DFT results

| Crystal | Space group | Theory | Average volume per atom [Å3/atom] | experiment |
|---|---|---|---|---|
| Al1 Ge3 La2 Ni4 | P$\bar{4}$m2, No. 115 | DFT (r2SCAN) | 17.1 | - |
| C$_{26}$H$_{24}$CuF$_{2}$N$_{4}$O$_{8}$ | P$\bar{1}$, No. 2 | r2SCAN+rVV10 | 9.6 | - |
| Mo6 W1 | I4/mmm, No. 139 | DFT (r2SCAN) | 15.7 | - |
| La3AgIn3 | C2/m | DFT (r2SCAN) | 30.4 | - |
| Ca2Ti6O11N2 | Cm | DFT (r2SCAN) | 12.2 | - |
| Ag1 Hf1 Pd1 | I4mm, No. 107 | DFT (r2SCAN) | 17.6 | - |
| K10SrSn12 | I-43m | DFT (r2SCAN) | 38.5 | - |
| CaMg2Au4 | Immm | DFT (r2SCAN) | 20.4 | - |
| Ag3 Bi8 Sr4 | P$\bar{4}$m2, No. 115 | r2SCAN+rVV10 | 30.4 | - |
| Np1 Ru2 Si2 | I4/mmm, No. 139 | DFT (r2SCAN) | 16.8 | volume 16.33 Å³/atom (diffraction) |
| LiSr3TcO6 | R-3c | DFT (r2SCAN) | 13.6 | - |
| Ca2 Pd1 Rh1 | P4/mmm, No. 123 | DFT (r2SCAN) | 20.4 | - |
| BaCeAgSe3 | Cmcm | r2SCAN+rVV10 | 28.2 | - |
| In1 Ru4 Sc3 | R$\bar{3}$m, No. 166 | DFT (r2SCAN) | 16.3 | - |
| Cu1 Pd2 Zr1 | Pmmn, No. 59 | DFT (r2SCAN) | 15.5 | - |
| Ca1 Cl6 Na1 Np1 | P$\bar{3}$1c, No. 163 | r2SCAN+rVV10 | 28.1 | - |
| Ga1 Ir2 V1 | P4/mmm, No. 123 | DFT (r2SCAN) | 13.8 | - |
| Pd3 Sc2 Sn1 | P$\bar{3}$m1, No. 164 | DFT (r2SCAN) | 17.6 | - |
| Co1 La1 Zn3 | P2$_{1}$/m, No. 11 | DFT (r2SCAN) | 18.6 | - |
| sulvanite-type Cu$_{3}$TaSe$_{4}$ | - | DFT (r2SCAN) | 22.8 | - |
| Mn2PaTaO8 | Imm2 | r2SCAN+U | 12.4 | - |
| Ag1 Ba1 Ho1 S1 Se2 | Cmcm, No. 63 | r2SCAN+rVV10 | 25.3 | - |
| Ca1 Ce1 Cu2 Ge2 | P$\bar{3}$m1, No. 164 | DFT (r2SCAN) | 20.2 | - |
| Cr1 Nb2 V3 | R$\bar{3}$m, No. 166 | DFT (r2SCAN) | 14.8 | - |